Simulation summary

Compound & Symmetry & System & Method & Remark & Result & measured \\
\hline
InLi$_{2}$As & #225 & - & HSE06 & - & theoretical band gap 0.00 eV & - \\
AgBaTeBr & #129 & - & r2SCAN+rVV10 & - & magnetization M 0.00 μB per atom & - \\
TlI (thallium iodide) & #194 & - & r2SCAN+rVV10 & - & formation energy per atom -0.70 eV atom⁻¹ & TlI (orthorhombic, Cmcm): formation enthalpy = -123 kJ/mol (298 K) \\
NbIn$_{2}$S$_{2}$ & #160 & - & r²SCAN & - & magnetization M 0.00 μB per atom & - \\
CsAcC$_{2}$O$_{6}$ & #15 & - & r²SCAN & - & energy relative to competing phases -23 meV atom⁻¹ & - \\
Ba2ZnCl6 & P-62m & - & r2SCAN+rVV10 & - & atomic volume 28.3 Å^3/atom & - \\
BaMgH4 & Cmcm & - & r²SCAN & - & formation energy per atom -0.50 eV atom⁻¹ & - \\
IrFe$_{2}$Ge & #216 & - & r²SCAN & - & ρ$_{calc}$ 12.09 g/cm3; energy relative to competing phases 63 meV atom⁻¹; cohesive energy of the solid 5.23 eV atom⁻¹; density of states at the Fermi level 0.54 per eV per atom & - \\
Rh$_{3}$Li$_{2}$B$_{2}$ & #55 & - & r2SCAN+rVV10, from the Fermi surface & - & average unscreened plasma frequency 3.88 eV & - \\
MgAl2S4 & I-4 & - & HSE06 & - & theoretical band gap 4.41 eV & MgAl2S4 (Pnma): band gap = 4.33 eV (single crystal, 13 K, optical absorption) \\
Sn$_{2}$SrAs$_{2}$ & #166 & - & rev-vdW-DF2 & - & theoretical band gap 0.00 eV & - \\
ScBa$_{2}$SbO$_{6}$ & #225 & element: Sb & r2SCAN, harmonic & - & r2SCAN-calculated lowest optical vibrational frequency at Γ (minus sign for imaginary modes) 120 1/cm; largest vibrational wavenumber at the Brillouin-zone centre (r2SCAN, LO shift omitted) 748 1/cm; lowest cell-doubling phonon frequency (r2SCAN, negative if imaginary) 96 1/cm; largest-magnitude imaginary frequency in the r2SCAN phonon spectrum (shown as negative, 0 if none) 0 1/cm; highest phonon frequency calculated with r2SCAN 748 1/cm; r2SCAN phonon frequency averaged over all modes 312 1/cm & - \\
Cu$_{2}$Tl$_{3}$Se$_{3}$ & #99 & - & r²SCAN & - & atomic volume 24.6 Å^3/atom & - \\
RbInMo$_{2}$O$_{8}$ (rubidium indium molybdate) & #148 & - & HSE06 & - & theoretical direct gap E$_{g}$^dir 5.45 eV & - \\
ThBiDyO$_{2}$ & #129 & - & r²SCAN & 4f moments left out & magnetization M 0.00 μB per atom & - \\
KPd2O3 & R-3m & - & r²SCAN & - & ε(0) 8.1 & - \\